CeB6 (Pm-3m) by MACE-MPA-0 (machine-learned potential) (remark: without LO-TO splitting) -> highest-frequency Γ mode without LO–TO splitting 1317 cm-1; vs measured: highest zone-centre phonon = 1271 cm⁻¹ (single crystal, 300 K, Raman scattering)
Ni5S8 (C2/m) by PET-OMat-S (machine-learned potential) -> lowest optical-branch frequency at the BZ center (negative for an imaginary mode) 118.1 cm-1